Formula & Symmetry & Case & Functional & Remark & Result & expt. \\
\hline
NiPdAl & P4/nbm & 2 + 2 superlattice & GGA-PBEsol & - & E$_{form}$ -0.40 eV/atom & - \\
CaYSe2 & P4/mmm & - & r²SCAN & - & volume per atom 24.7 Å^3/atom & - \\
2H-NbS2 & P63/mmc & - & r2SCAN+D3(BJ) & - & density 4.532 g/cm^3; average nearest-neighbor distance ⟨d$_{NN}$⟩ 2.472 angstrom; unit-cell edge length a 3.334 angstrom; cell length c 11.96 angstrom; mean Nb–neighbor distance (6 nearest neighbors) 2.472 angstrom & density = 4.41 g/cm³ (hexagonal), a = 3.33, c = 11.95 Å (X-ray diffraction) \\
Ga$_2$CoMgSr & P4/mmm, #123 & - & MACE-MPA-0 (machine-learned potential) & - & elastic modulus C$_{44}$ 15.61 GPa; maximum zone-centre vibrational frequency of the computational cell 351.8 cm-1; Poisson's ratio (Hill) 0.252; polycrystalline P-wave velocity 4.509 km s⁻¹; speed of sound (shear waves, polycrystal) 2.596 km s⁻¹; Debye temperature Θ$_D$ from the average sound velocity 309.7 K & - \\
GaRhMo$_3$V$_3$ & R3, #146 & 1/1 superlattice & TM & - & E$_{form}$ -0.21 eV/atom & - \\
TlRbF$_2$ & Amm2, #38 & 1/1 superlattice & r2SCAN+rVV10 & - & calculated band gap 3.30 eV & - \\
InKO$_2$ & P6$_3$/mmc, #194 & - & LDA (VWN) & - & calculated band gap 2.12 eV & - \\
AlFe$_3$SiGe & Pmma, #51 & 2/2 superlattice & PET-OMat-S (machine-learned potential) & - & B$_0$ 193 GPa & - \\
CoSnPb & P4/nbm & 2 + 2 superlattice & HISS & - & average DOS within approximately ±0.4 eV of the Fermi level 0.386 states/eV per atom & - \\
wolframite-type NbGaO$_4$ & - & - & MACE-MPA-0 (machine-learned potential) & - & VRH shear modulus G 61.66 GPa; isotropic Young's modulus in the Voigt–Reuss–Hill (VRH) scheme 165.6 GPa; maximum zone-centre vibrational frequency of the computational cell 778.0 cm-1; Poisson's ratio (Hill) 0.343; polycrystalline P-wave velocity 6.763 km s⁻¹; speed of sound (shear waves, polycrystal) 3.306 km s⁻¹ & - \\
Li3AgH4Se4 & P2 & - & HSE & - & average distance between each Se atom and its closest neighbour 1.466 angstrom & - \\
MnPtNi2 & I-4m2 & - & SevenNet-0 (machine-learned potential) & not the ground state & volume per atom 12.7 Å^3/atom & - \\